Calculations on the Mn-Fe compound MnFe3 (P4/mmm) with DFT (PBEsol) (remark: without LO-TO splitting) yield a highest phonon wavenumber at q = 0 (without LO–TO splitting) of 296 cm-1. With rigid-ion Morse (force field), we obtain for tetragonal SrTiO3 (I4/mcm) (-3% biaxial strain in the (001) plane) (remark: doubtful; without LO-TO splitting) a highest phonon wavenumber at q = 0 (without LO–TO splitting) of 757 cm-1. Experimentally, unstrained SrTiO3 (cubic perovskite, Pm-3m) has a highest zone-centre phonon of 546 cm⁻¹ (earlier experimental reports). Calculations on CaTi2SnO6 (P4/mmm) (on the lattice of PbTi2SnO6) with MACE-MPA-0+D3(BJ) (machine-learned potential) (remark: without LO-TO splitting) yield a highest phonon wavenumber at q = 0 (without LO–TO splitting) of 754 cm-1. Calculations on L10 AgAu (+1% biaxial strain in the (100) plane, other dimensions held) with SevenNet-l3i5 (machine-learned potential) (remark: without LO-TO splitting) yield a highest phonon wavenumber at q = 0 (without LO–TO splitting) of 141 cm-1. With optB88-vdW, we obtain for ordered W0.5Mo0.5Te2 (P-6m2) (+0.5% biaxial strain in the (0001) plane) (remark: without LO-TO splitting) a highest phonon wavenumber at q = 0 (without LO–TO splitting) of 270 cm-1. With DFT (PBEsol), we obtain for an ultrathin sheet of HfSeTe (remark: without LO-TO splitting) a highest phonon wavenumber at q = 0 (without LO–TO splitting) of 211 cm-1. Calculations on tetragonal magnesium fluoride with PET-OMAD-S+D3(BJ) (machine-learned potential) (remark: without LO-TO splitting) yield a highest phonon wavenumber at q = 0 (without LO–TO splitting) of 514 cm-1. When it is measured, the highest zone-centre phonon is 515 cm⁻¹ (polarized Raman scattering at room temperature). With DFT (PBE), we obtain for NbWMo2Ge8 (niobium tungsten molybdenum germanide) (Pmmm) (remark: without LO-TO splitting) a highest phonon wavenumber at q = 0 (without LO–TO splitting) of 260 cm-1. Calculations on B2 AgSc with DFT (PBEsol) (remark: without LO-TO splitting) yield a highest phonon wavenumber at q = 0 (without LO–TO splitting) of 168 cm-1. With DFT-LDA, we obtain for potassium hexabromoselenate (Fm-3m) (at 2 GPa) (remark: without LO-TO splitting) a highest phonon wavenumber at q = 0 (without LO–TO splitting) of 247 cm-1. Calculations on tetragonal perovskite barium titanate (+0.8% biaxial strain in the (100) plane) with PBE+U (remark: without LO-TO splitting) yield a highest phonon wavenumber at q = 0 (without LO–TO splitting) of 465 cm-1. As measured, unstrained BaTiO3 (P4mm) has a highest zone-centre phonon of 519 cm⁻¹ (polycrystal, Raman). Calculations on Ga4Al4N7As (Pm) with PET-OMat-S (machine-learned potential) (remark: without LO-TO splitting) yield a highest phonon wavenumber at q = 0 (without LO–TO splitting) of 755 cm-1. Calculations on B2 AuZn with r2SCAN meta-GGA (remark: without LO-TO splitting) yield a highest phonon wavenumber at q = 0 (without LO–TO splitting) of 137 cm-1. Calculations on B2 ruthenium aluminide with LAK (remark: without LO-TO splitting) yield a highest phonon wavenumber at q = 0 (without LO–TO splitting) of 299 cm-1. Calculations on ordered Ga0.25Sc0.75N (P-43m) with PET-OMat-S (machine-learned potential) (remark: without LO-TO splitting) yield a highest phonon wavenumber at q = 0 (without LO–TO splitting) of 616 cm-1. With PBEsol+D3(BJ)-ATM, we obtain for B3 beryllium sulfide (remark: without LO-TO splitting) a highest phonon wavenumber at q = 0 (without LO–TO splitting) of 596 cm-1. With bond-order (force field), we obtain for wurtzite cadmium selenide (+1.6% biaxial strain in the (0001) plane, other dimensions held) (remark: without LO-TO splitting) a highest phonon wavenumber at q = 0 (without LO–TO splitting) of 218 cm-1. With SevenNet-l3i5 (machine-learned potential), we obtain for NaLaHf2O6 (I-42m) (remark: without LO-TO splitting) a highest phonon wavenumber at q = 0 (without LO–TO splitting) of 801 cm-1. Calculations on antifluorite lithium selenide with PBE+D3 (remark: without LO-TO splitting) yield a highest phonon wavenumber at q = 0 (without LO–TO splitting) of 377 cm-1. With rigid-ion Morse (force field), we obtain for MgCo2O3 (magnesium cobalt oxide) (P3m1) (remark: not the ground state; without LO-TO splitting) a highest phonon wavenumber at q = 0 (without LO–TO splitting) of 646 cm-1. With Tersoff (force field), we obtain for zinc-blende SiGe (F-43m) (+3.6% biaxial strain in the (110) plane) (remark: without LO-TO splitting) a highest phonon wavenumber at q = 0 (without LO–TO splitting) of 431 cm-1. In experiments on Si0.5Ge0.5 (diamond-type random alloy, Fd-3m), the highest zone-centre phonon is 490 cm⁻¹ (film, 300 K, Raman scattering). With DFT (PBE), we obtain for AlSb (F-43m) (remark: without LO-TO splitting) a highest phonon wavenumber at q = 0 (without LO–TO splitting) of 304 cm-1. Measurements on it find a highest zone-centre phonon of 319 cm⁻¹ (infrared reststrahlen reflectivity). With PET-OMat-S (machine-learned potential), we obtain for the Au-Ag-Sn compound AuAgSn8 (C222) (remark: without LO-TO splitting) a highest phonon wavenumber at q = 0 (without LO–TO splitting) of 132 cm-1. Calculations on ordered Ge0.875Si0.125 (Amm2) (+6.75% shear strain between [001] and [100]) with PET-OMAD-S (machine-learned potential) (remark: without LO-TO splitting) yield a highest phonon wavenumber at q = 0 (without LO–TO splitting) of 387 cm-1. With PBE+SOC, we obtain for rubidium auride (Pm-3m) (on the lattice of CsAu) (remark: without LO-TO splitting) a highest phonon wavenumber at q = 0 (without LO–TO splitting) of 43 cm-1. With PBE+SOC, we obtain for Br2GeIRb (P4/mmm) (remark: without LO-TO splitting) a highest phonon wavenumber at q = 0 (without LO–TO splitting) of 71 cm-1. With DFT (PBEsol), we obtain for magnesium arsenide (Pn-3m) (+2.4% biaxial strain in the (001) plane) (remark: without LO-TO splitting) a highest phonon wavenumber at q = 0 (without LO–TO splitting) of 356 cm-1. Calculations on ordered Ta3Sn0.5Ge0.5 (Pm-3) with PET-OMat-S (machine-learned potential) (remark: without LO-TO splitting) yield a highest phonon wavenumber at q = 0 (without LO–TO splitting) of 209 cm-1. Calculations on CaF2-type cobalt disilicide with DFT (PBEsol) (remark: without LO-TO splitting) yield a highest phonon wavenumber at q = 0 (without LO–TO splitting) of 345 cm-1. Calculations on the Na-Li-Hg compound NaLiHg (P-6m2) (on the lattice of NaAuHg) with SevenNet-0 (machine-learned potential) (remark: without LO-TO splitting) yield a highest phonon wavenumber at q = 0 (without LO–TO splitting) of 279 cm-1. With revPBE, we obtain for titanium nitride (Fm-3m) (on the lattice of InN) (remark: without LO-TO splitting) a highest phonon wavenumber at q = 0 (without LO–TO splitting) of 124 cm-1. Calculations on the Au-Ag-Sn compound Au2AgSn (P-6m2) with SevenNet-l3i5 (machine-learned potential) (remark: without LO-TO splitting) yield a highest phonon wavenumber at q = 0 (without LO–TO splitting) of 150 cm-1.